Ba$_2$ZrSnO$_6$ in Fm$\bar{3}$m by HSE06 => calculated band-gap energy 5.85 eV [measured: BaZr0.5Sn0.5O3 (alloy, Pm-3m): band gap = 4.2 eV (UV-vis diffuse reflectance at room temperature)]
ordered InI$_{0.5}$Cl$_{0.5}$ in R$\bar{3}$m by r2SCAN+rVV10 => hole effective mass in the heaviest direction 0.36 m0, vertical energy spacing from the valence band edge to the next band below 2.26 eV, smallest vertical gap to the next band up among states near the conduction band edge 0.90 eV, minimum splitting between the top two valence bands near the VBM 2.16 eV, average effective mass of the heavier carrier 0.33 m0
NiPtBe$_2$ in Fm$\bar{3}$m by a learned potential, which relaxed it where DFT didn't => MLIP-optimized volume 9.97 A^3/atom, MLIP formation energy of the MLIP-relaxed structure -0.658 eV atom⁻¹, ML-potential energy above competing phases at the potential's own optimised structure -37 meV atom⁻¹
C-type Y$_2$O$_3$, temperature: 300 by Boltzmann equation in r2SCAN => average κ$_L$ (r2SCAN, 300 K) 13.2 W/mK, smallest principal value of the lattice thermal conductivity tensor at 300 K from the Boltzmann transport equation with r²SCAN 13.24 W/mK, ratio of maximum to minimum directional lattice thermal conductivity at 300 K from the Boltzmann transport equation with the r2SCAN functional 1.00, mean relative spectral width of the phonon modes at 300 K from Boltzmann transport theory at the r²SCAN level 1.3 %, coherence fraction κ$_C$/(κ$_P$ + κ$_C$) at 300 K from r2SCAN BTE calculations 7 % [measured: thermal conductivity = 13.6 W/(m K) (bixbyite, 303 K, undoped)]
LiMoN$_2$ in R$\bar{3}$m by r²SCAN => volume 9.6 A^3/atom
MgCl$_2$ in Pnma by LDA => TDDFT reflectance at 58.4 nm 8.5 %, TDDFT reflectance at 30.4 nm 0.24 %, TDDFT absorption depth at 58.4 nm 12.6 nm, TDDFT absorption depth at 30.4 nm 373.6 nm, absorption length ratio L$_{abs}$(30.4 nm)/L$_{abs}$(58.4 nm) 29.5
WO$_2$I$_2$ in Imm2 by r2SCAN+D4 => formation energy from the elements -1.36 eV atom⁻¹
SrPoO3 in R3c by HSE06 => total magnetic moment per atom 0.00 μB/atom
TaO$_2$(ClO$_2$) in P2$_1$ by r2SCAN+rVV10 => minimum optical vibrational frequency 49 1/cm, maximum zone-center phonon frequency with LO-TO splitting 878 1/cm, combined spectral width of the hyperbolic regions 563 1/cm, lowest polar phonon frequency 49 1/cm
VO$_2$(OH) in C2 by HSE06 => calculated direct gap E$_g$^dir 3.24 eV
BaTaO$_3$ in Pm$\bar{3}$m by r2SCAN with the coupling to phonons => electronic specific heat coefficient γ calculated with r2SCAN 3.32 mJ/(mol K²)
TlAsTe$_2$ in P2$_1$ by HSE06 => calculated direct gap E$_g$^dir 0.47 eV
MgF2 in I41/amd by r2SCAN+rVV10 => total magnetic moment per atom 0.00 μB/atom
Nb$_2$BAs in R3m by r²SCAN => formation energy from the elements -0.76 eV atom⁻¹
Ca$_3$WO$_6$ in R3 by r²SCAN => low-frequency dielectric constant 15.4 [measured: Ca3WO6 (P21/c): static permittivity = 15.3 (polycrystal, microwave dielectric measurement)]
stannite CuZn$_2$GaS$_4$ by r²SCAN => low-frequency dielectric constant 9.0
CaHgO2 in R-3m by r²SCAN => volume 17.3 A^3/atom
KMoO$_3$ in Pm$\bar{3}$m by PBEsol => formation energy from the elements -2.13 eV atom⁻¹
Na$_2$SrPb in P6$_3$/mmc by r2SCAN with spin-orbit coupling => signed inversion gap at the r2SCAN level (positive if normal, negative if inverted) -1.05 eV
BaPd$_4$P$_4$ in I4/m by r²SCAN => formation energy from the elements -0.56 eV atom⁻¹
CaMg$_5$Sb$_2$As$_2$ in P$\bar{3}$m1 by r2SCAN+rVV10 => hole effective mass in the heaviest direction 8.60 m0, smallest vertical gap to the next band up among states near the conduction band edge 0.23 eV, limited electron DOS mass 1.58 m0
Rb$_2$AgPdCl$_5$ in I4mm by r²SCAN => effective mass of electrons 1.35 m0
ScNbSnB$_2$ in P3m1 by a learned potential, Reuss's bound at 300 K, on a structure that the potential relaxed and DFT didn't => K$_R$ (300 K, MLIP) 153.5 GPa
LiMg$_3$GaO$_5$ in Cm by HSE06 => formation energy from the elements -2.48 eV atom⁻¹
Hg4ScF5 in Cmmm by HSE06 => calculated direct gap E$_g$^dir 2.20 eV
LiMgRuGa in F$\bar{4}$3m by PBEsol => line resistivity at 8 nm linewidth and 300 K (square cross-section) 23.6 micro-ohm cm
Mo$_2$GaAlB$_2$ in Amm2 by r²SCAN => total magnetic moment per atom 0.00 μB/atom
Ba$_3$Hf$_3$GeS$_{10}$ in P$\bar{1}$ by r2SCAN+rVV10 => total magnetic moment per atom 0.00 μB/atom
NaIrH3 in Pm-3m by PBEsol => total magnetic moment per atom 0.00 μB/atom
Te$_3$Cl$_2$ in P2$_1$/c by r2SCAN+rVV10 => formation energy from the elements -0.42 eV atom⁻¹ [measured: formation enthalpy = -154.14 kJ/mol, or -0.31951 eV/atom (298.15 K, e.m.f.)]
GeSbTe$_2$I in P$\bar{3}$m1 by r2SCAN+D4 => calculated direct gap E$_g$^dir 0.86 eV
Pb$_2$PoSe in P4/mmm by r2SCAN+rVV10 => total magnetic moment per atom 0.00 μB/atom